Hf2TiSe3Te3 (P3m1), +4.5% uniaxial strain along [11-20], other dimensions held | r²SCAN+D3(BJ) (remark: without LO-TO splitting) | top zone-centre optical mode 256 1/cm
Nb2C (P-3m1), +2.4% biaxial strain in the (10-10) plane, other dimensions held | PBEsol (remark: without LO-TO splitting) | top zone-centre optical mode 622 1/cm
MgWRh$_2$ (P4/mmm), under biaxial strain of +3% in the (100) plane | PBEsol (remark: without LO-TO splitting) | top zone-centre optical mode 251 1/cm
arsenic sulfoiodide (C2/m) | rVV10 (remark: without LO-TO splitting) | top zone-centre optical mode 337 1/cm
TlGa2AlAs4 (I-42m) | BEEF-vdW (remark: without LO-TO splitting) | top zone-centre optical mode 348 1/cm
InBiO$_4$ (Cmmm), under biaxial strain of +1.5% in the (001) plane | vdW-DF3-opt1 (remark: without LO-TO splitting) | top zone-centre optical mode 625 1/cm
HfZr$_4$S$_3$Se$_7$ (P3m1), +2% uniaxial deformation along [11-20] | r²SCAN+D3(BJ) (remark: without LO-TO splitting) | top zone-centre optical mode 319 1/cm
D022 tantalum trialuminide, shear strain of +1.5% between the [100] and [001] directions | r2SCAN (remark: without LO-TO splitting) | top zone-centre optical mode 369 1/cm
barium disilicide (P4$_3$32), under biaxial strain of -1% in the (111) plane | SG4 (remark: without LO-TO splitting) | top zone-centre optical mode 393 1/cm; vs expt.: BaSi2 (orthorhombic, Pnma): highest zone-centre phonon = 486 cm⁻¹ (film, Raman microscopy)
TaPt (P4/nmm), under biaxial strain of -3% in the (100) plane | EAM (force field) (remark: without LO-TO splitting) | top zone-centre optical mode 146 1/cm
NbGe2 (I4/mmm), on the lattice of VGe2 | HISS+SOC (remark: without LO-TO splitting) | top zone-centre optical mode 274 1/cm
In2Al2PAs3 (P3m1), +2.4% biaxial strain in the (10-10) plane, other dimensions held | PET-MAD-S 1.6 (machine-learned potential) (remark: without LO-TO splitting) | top zone-centre optical mode 402 1/cm
In6P3As2Sb (Pmm2) | PET-MAD-S 1.6 (machine-learned potential) (remark: without LO-TO splitting) | top zone-centre optical mode 313 1/cm
Sc$_2$RuAl (Fm-3m) | PET-OMAD-S (machine-learned potential) (remark: without LO-TO splitting) | top zone-centre optical mode 316 1/cm
Gd4Pd3PtBi4 (P-43m) | PET-OMat-S (machine-learned potential) (remark: without LO-TO splitting) | top zone-centre optical mode 130 1/cm
Ba$_2$CuAu (R3m) | HSE06 (remark: without LO-TO splitting) | top zone-centre optical mode 126 1/cm